Formula  Space group  System  Functional  Remark  Result  experiment
ordered Sc₀.₅Ga₀.₅N(112̄0) slab  P3m1, #156  5.1 Å film  PBEsol  -  CBM depth below vacuum 2.7 eV  -
InAl3C3  P-6m2  -  r2SCAN  -  ΔE_f 0.2 eV/atom  -
AsClTi  -  neutral Ti_Cl in a sheet, 36-atom cell  LDA  doubtful  work function 4.3 eV  -
Mn2Nb2O7  C2/m  -  PBEsol  not the ground state  orientationally averaged effective hole mass (harmonic average) 1.497 m_0; G_H 15.92 GPa; Young's modulus (Voigt–Reuss–Hill average) 45.46 GPa; highest Γ-point phonon frequency of the simulation cell 860.5 cm-1; highest spin moment of any atom 3.916 μ_B; ν_VRH 0.428  -
H₈Li₃N₄Na  I4̄, #82  neutral v_H (site 2 of 2), 32-atom cell  vdW-DF-cx  -  total magnetization of the cell 1 μ_B; highest spin moment of any atom 0.752 μ_B  -
AlGaO₃  Cm, #8  -  r²SCAN+D3(BJ)  doubtful: it includes the strain energy of another functional's geometry  ΔE_f -2.8 eV/atom  -
Rh2S3  R-3c  Pb substituting for Rh, 1 in 12  LAK  -  computed widest DOS gap near the Fermi level E_F 0.479 eV; computed E_gap (HOMO-LUMO) 0.000 eV  undoped Rh2S3 (orthorhombic, Pbcn): band gap = 0.8 eV (thermal gap)
AlInN₁₀Sc₈  P1̄, #2  -  HSE06  doubtful: it includes the strain energy of another functional's geometry  mixing energy relative to Sc₄InN₅ and Sc₄AlN₅ in the C2/m structure 6.509 meV atom⁻¹  -
Si  -  neutral Siᵢ, 32-atom cell, from the pure elements  PBE  -  defect formation enthalpy ΔH_f 3.7 eV  -
NiRuSiSn(100) slab  Pmn2₁, #31  7.4 Å film  PBE  -  work function 4.5 eV  -
graphite (C)  P6₃/mmc, #194  2D form, 5 layers  rev-vdW-DF2  doubtful  work function 4.5 eV  C (graphene, P63/mmc): work function = 4.6 eV (monolayer)
CdO₇Zn₆  C2/m, #12  neutral v_Zn (site 2 of 3), 42-atom cell, from the pure elements  r2SCAN  doubtful: it includes the strain energy of another functional's geometry  defect formation enthalpy ΔH_f 4.6 eV  -